First-principles data

HfZr<sub>2</sub>Ni<sub>3</sub>Al<sub>3</sub> intermetallic (space group Amm2), +2.25% biaxial strain in the (001) plane by PBEsol => longest Al–neighbour distance in the first coordination sphere 3.040 Å, strain along the (001) plane normal -2.001 %
CCo<sub>2</sub>FeSn (space group P4/mmm) by PBE (remark: doubtful) => magnetic moment per atom 0.48 μB per atom
corundum-type Mg<sub>4</sub>O<sub>9</sub>Ta<sub>2</sub> (space group P-3c1), +3% biaxial strain in the (11-20) plane, other dimensions held by PBEsol => strain-induced change in total energy 19.02 meV/atom, average of the two in-plane principal stresses (tension taken as positive) 9.448 GPa
Co<sub>2</sub>NiSi<sub>6</sub> (cobalt nickel silicide) (space group P-3m1), +1.8% shear strain between [1-100] and [11-20] by PBE => density of states N(E) averaged over approximately E<sub>F</sub> ± 0.2 eV 0.237 states/eV per atom, strain-induced change in total energy 0.939 meV/atom, shear stress σ<sub>s</sub> 1.386 GPa
Rh<sub>3</sub>Cu intermetallic (space group Pmmm), on the lattice of Pt3Cu by PBE => computed electronic band gap 0.00 eV
HgMg2SeTe2 (space group P3m1) by HSE06@PBE => computed electronic band gap 1.18 eV
Gd3ZnC (space group Pm-3m) by SevenNet-0 (machine-learned potential) (remark: without LO-TO splitting) => highest Γ-point phonon frequency 389 cm^-1
GeSeSnTe, 2D form, -1.6% uniaxial strain in its plane, at right angles to a shortest lattice vector by LDA => lattice parameter a 4.179 Å, b lattice parameter 4.397 Å, mean distance to the closest neighbouring atom 2.682 Å, vertical distance between the top and bottom atoms 2.825 Å, distance from selenium to the closest atom in its first coordination shell 2.659 Å, longest Se–neighbour distance in the first coordination sphere 2.683 Å
ordered Sr<sub>0.5</sub>Ca<sub>0.5</sub>S (space group P4/mmm) by r2SCAN (remark: doubtful) => electron band mass 0.43 m_e
Ge<sub>7</sub>Si<sub>6</sub>Sn (space group R3) by GFN1-xTB (tight binding) => electron band mass 0.33 m_e
Cd3ZnSSe3 (space group Cm), +3% biaxial strain in the (001) plane, other dimensions held by PBEsol => hole conductivity effective mass (directional harmonic mean) 0.186 m_e, average of the two in-plane principal stresses (tension taken as positive) 3.222 GPa
CuBiF<sub>4</sub> (copper bismuth fluoride) (space group Cmmm), at 8 GPa by PBEsol => volume 13.9 A^3/atom
cubic K2SiF6 (space group Fm-3m), +2% biaxial strain in the (001) plane by r2SCAN => computed smallest direct gap 8.448 eV; vs experiment: unstrained K2SiF6 (Fm-3m): optical gap 9.6 eV (powder, 7.3 K, exciton peak in synchrotron VUV luminescence excitation spectrum)
MgCdZn2Se4 (space group P3m1), on the lattice of MgCdZn2S4 by HSE06@PBE => computed smallest direct gap 2.198 eV
CoPdNi2 (space group I-4m2) by PBEsol => Drude plasma energy ħω_p along the c axis 5.771 eV, product of resistivity and electron mean free path, averaged over directions 6.123 10⁻¹⁶ Ω m², in-plane ρλ product 5.701 10⁻¹⁶ Ω m², ρ<sub>0λ</sub> along c 7.189 10⁻¹⁶ Ω m²
NaLaZr<sub>2</sub>O<sub>6</sub> (sodium lanthanum zirconium oxide) (space group Imm2), +5.4% shear strain between [010] and [001] by HSE06 => computed smallest direct gap 5.229 eV
Zr2InC MAX phase (space group P63/mmc) by r2SCAN => volume 18.4 A^3/atom
CaClF (space group P6<sub>3</sub>/mmc), +2% biaxial strain in the (11-20) plane by HSE06@PBE => computed electronic band gap 7.09 eV
NiCo2S4 (space group C2/m) by revPBE => lowest zone-center optical phonon frequency (negative if imaginary) 127.2 cm^-1
Ge2Si3 (space group R-3m) by PBEsol (remark: without LO-TO splitting) => highest Γ-point phonon frequency 486 cm^-1
TiMnO<sub>4</sub> (titanium manganese oxide) (space group Cmmm) by LAK (remark: doubtful) => hole conductivity effective mass (directional harmonic mean) 2.407 m_e
HfC (hafnium carbide) (space group P6<sub>3</sub>/mmc), started as wurtzite by PBE => K<sub>0</sub> 188 GPa; vs experiment: HfC (Fm-3m): bulk modulus 242 GPa (room-temperature experiment of Brown et al. 1966)
AlB2-type B<sub>2</sub>Hf (space group P6/mmm), +2.4% biaxial strain in the (0001) plane by PBEsol => volume 10.1 A^3/atom; vs experiment: unstrained B2Hf (P6/mmm): volume 9.90 Å³/atom (diffraction)
K<sub>2</sub>AuAs (potassium gold arsenide) (space group Cmcm), +2% biaxial strain in the (001) plane by GW (G0W0@PBEsol) => computed smallest direct gap 1.600 eV